According to PW91, BaSrZr2O6 (space group Cmcm) (+1.6% biaxial strain in the (001) plane) has a calculated smallest direct gap of 3.421 eV.

At the revTPSS level, AlScBN3 (space group P3m1) shows a calculated smallest direct gap of 2.178 eV.

According to HSE06@PBE, Ga3Al5N8 (space group Cm) (-1.5% biaxial strain in the (001) plane, other dimensions held) has a calculated smallest direct gap of 4.842 eV.

According to PBE, matlockite-type BaFBr has a calculated smallest direct gap of 4.863 eV. Experimentally, it has an optical gap of 7.6 eV (excitation spectrum threshold).

According to PBE, SnSiO4 (space group Cmmm) ((010) in-plane biaxial strain of +1.5%) has a calculated smallest direct gap of 1.778 eV.

At the HSE06+D3(BJ)-ATM level, Zn2MgTe3 (space group Imm2) ((001) in-plane biaxial strain of +3%) shows a calculated smallest direct gap of 2.238 eV.

At the PBE+D3(BJ) level, GaAuBr4 (space group C2/m) (at 3 GPa) (remark: doubtful) shows a calculated smallest direct gap of 1.506 eV.

At the GW (G0W0 from PBE) level, Ga3P2As (space group P3m1) (+1.6% biaxial strain in the (0001) plane) shows a calculated smallest direct gap of 1.574 eV.

At the r2SCAN level, Na2MgC2O6 (space group R-3) (at 7.5 GPa) shows a calculated smallest direct gap of 5.592 eV.

According to HSEsol, InGaAsSb (space group P3m1) (+4.5% shear strain between [0001] and [1-100]) has a calculated smallest direct gap of 0.329 eV.

At the HSE06@PBE level, Zn4Cd2S3Te3 (space group Cm) ((001) in-plane biaxial strain of +3%) shows a calculated smallest direct gap of 1.348 eV.

According to PBE, AlIn2N3 (space group Imm2) has a calculated smallest direct gap of 0.544 eV.